## Ba2As2Se5 in P21
HSE06 results
calculated minimum direct band gap: 1.70 eV
calculated band-gap energy (incl. SOC): 1.59 eV
experiment: band gap = 1.45 eV (monoclinic Ba2As2Se5 type, powder, diffuse reflectance)

## Ga4SiO8 in C2/m
HSE06 results
calculated minimum direct band gap: 4.62 eV
calculated band-gap energy (incl. SOC): 4.60 eV

## TiO2(B) in C2/m
HSE06 results
calculated minimum direct band gap: 4.65 eV
crystal density: 3.75 g/cm3
decomposition energy (negative if stable): -159 meV/atom
experiment: density = 3.73 g/cm³ (TiO2(B), monoclinic); TiO2 (anatase, I41/amd): smallest direct gap = 3.5 eV

## CuY2Ge4O12 in P-1
r²SCAN+U results
calculated minimum direct band gap: 2.89 eV

## Cu2Ba2O5 in Pna21
r²SCAN+U+rVV10 results
calculated minimum direct band gap: 1.44 eV

## ordered Cd0.8Zn0.2Se in Cmc21
HSE06+D3 results
calculated minimum direct band gap: 1.78 eV
calculated band-gap energy (incl. SOC): 1.65 eV
crystal density: 5.70 g/cm3
decomposition energy (negative if stable): 5 meV/atom

## Ca2P2Se6 in P21/c
HSE06 results
calculated minimum direct band gap: 3.21 eV

## SnPr2Si2S8 in Cc
HSE06 results
remark: 4f levels left out
calculated minimum direct band gap: 2.88 eV
calculated band-gap energy (incl. SOC): 2.85 eV